## orthorhombic Mg2PtO4 [Cmmm]
HSE06 hybrid DFT results
enthalpy of formation: -1.9 eV atom⁻¹

## rhombohedral SrFeBi2O6 [R3], uniaxial strain ∥ [0001]: +1%
HSE06 hybrid DFT results
magnetization M: 0.4 μ_B/atom

## spinel silicon nitride
TM results
atomic volume: 8 A^3/atom
measured: Si3N4 (P63/m): volume 10.39 Å³/atom (150 K, diffraction)

## triclinic C8H12Cl4N4O2V2 [P-1], at 2 GPa
r2SCAN+D3(BJ) results
magnetization M: 0.1 μ_B/atom

## orthorhombic Co4Al3Ni [Immm]
EAM (force field) results
K0: 142 GPa

## orthorhombic Ru4Co2PdNi [Amm2]
GGA-PBEsol results
mean density of states in a window of roughly ±0.2 eV centred on EF: 1.320 states/eV per atom
near-EF spin polarization: -1.91 %
arithmetic mean of the Voigt and Reuss shear moduli: 119.3 GPa
Young's modulus E in the Hill approximation: 312.5 GPa
largest local magnetic moment (spin contribution): 1.141 μB
isotropic Poisson ratio (VRH): 0.310

## trigonal HfMo2S8 [P-3m1]
rev-vdW-DF2 results
enthalpy of formation: -0.6 eV atom⁻¹

## rhombohedral Pb2SnCdTe4 [R3m], R3m ordering, 20% unlike pairs
GGA-PBEsol results
relative energy E_rel (reference: R-3m ordering): 1.644 meV per atom

## hexagonal MoTaS2Se2 [P-6m2]
DFT-LDA results
mean density of states in a window of roughly ±0.2 eV centred on EF: 0.497 states/eV per atom

## bromoform (CHBr3) [P63], at 3 GPa
HSE06+BSE results
binding energy E_bind of the lowest momentum-direct exciton: 1.272 eV
lowest optically allowed excitonic transition energy: 4.025 eV
RI at 589 nm (incl. excitons): 2.118

## rhombohedral MgLa2CoO6 [R-3], uniaxial strain ∥ [0001]: +1.6%
SOGGA11 results
magnetization M: 0.1 μ_B/atom

## triclinic C14H22CuN4 [P-1], at 0.5 GPa
M06-SX results
magnetization M: 0.0 μ_B/atom

## Mo3WTe8 [Imm2], -0.8% uniaxial strain along [100]
rev-vdW-DF2 results
elastic strain energy: 0.653 meV per atom
stress along the uniaxial loading direction (positive for tension): -0.987 GPa

## trigonal AgAuNiIn [P3m1]
GGA-PBEsol results
stiffness matrix element C13: 111.5 GPa
stiffness matrix element C33: 205.7 GPa
stiffness matrix element C44: 43.86 GPa
isotropic Poisson ratio (VRH): 0.393
isotropic aggregate VP: 3.682 km/s
polycrystalline shear wave velocity: 1.548 km/s

## tetragonal MgAu2F8 [I422]
PET-MAD-S 1.6 (machine-learned potential) results
remark: without LO-TO splitting
highest phonon wavenumber at q = 0 (without LO–TO splitting): 576 cm⁻¹

## triclinic Mg2Si2SbPAs2 [P1]
GGA-PBEsol results
calculated energy gap: 0.7 eV

## monoclinic Li2GaMnSe4 [P2/m]
PET-OMat-S (machine-learned potential) results
remark: without LO-TO splitting
highest phonon wavenumber at q = 0 (without LO–TO splitting): 268 cm⁻¹

## rhombohedral Mo6Al7 [R-3m]
EAM (force field) results
remark: doubtful: it relaxed to a cell whose proportions differ from the given one's by over 8%
lowest ω_opt(Γ) (< 0 if imaginary): 87.38 cm⁻¹

## tetragonal Cr7Ru [I4/mmm]
MACE-MPA-0 (machine-learned potential) results
atomic volume: 12 A^3/atom

## trigonal InSnCrCl6 [P3], strained +1.5% in shear between [1-100] and [11-20]
rVV10 results
remark: doubtful
direction-averaged hole mass mh (harmonic mean): 2.607 m0

## BaSnTi2O6 [Cm]
r2SCAN meta-GGA results
conduction-band effective mass: 0.96 m0

## ZnInAsSe [R3m], +4.5% biaxial strain in the (0001) plane
r2SCAN meta-GGA results
atomic volume: 27 A^3/atom

## trigonal ZrSn2O6 [P-31m]
GGA-PBEsol results
stiffness matrix element C33: 223.5 GPa
stiffness matrix element C44: 127.1 GPa
isotropic Poisson ratio (VRH): 0.288
isotropic aggregate VP: 7.063 km/s
polycrystalline shear wave velocity: 3.851 km/s
Debye temperature (elastic): 554.9 K

## trigonal NbGeC2 [P3m1], +2% (0001) biaxial strain
GGA-PBEsol results
atomic volume: 13 A^3/atom

## tetragonal URuGa5 [P4/mmm]
r2SCAN meta-GGA results
remark: not the ground state; doubtful
atomic volume: 18 A^3/atom

## Nb3Si5C8 [P3m1], at 3 GPa
r2SCAN meta-GGA results
calculated energy gap: 0.0 eV

## cubic Ti3GaC [Pm-3m]
SevenNet-l3i5 (machine-learned potential) results
remark: without LO-TO splitting
highest phonon wavenumber at q = 0 (without LO–TO splitting): 595 cm⁻¹

## monoclinic Ca4SnGeS6 [C2/m]
DD-r2SCANH results
calculated energy gap: 2.2 eV

## rhombohedral strontium indate (SrIn2O4) [R-3m]
r2SCAN+rVV10 results
atomic volume: 16 A^3/atom
measured: SrIn2O4 (Pnma): volume 13.10 Å³/atom (diffraction)

## Pb2MnNSb [P4/mmm], on the lattice of Pb2CaNSb
PBEsol+SOC results
magnetization M: 1.0 μ_B/atom

## C14H10N4S4 [C2/m]
HISS results
calculated energy gap: 0.0 eV

## Sc2CoNiZn2 [C2/m]
GGA-PBEsol results
mean density of states in a window of roughly ±0.4 eV centred on EF: 0.772 states/eV per atom
relative energy E_rel (reference: Pmma ordering): -4.922 meV per atom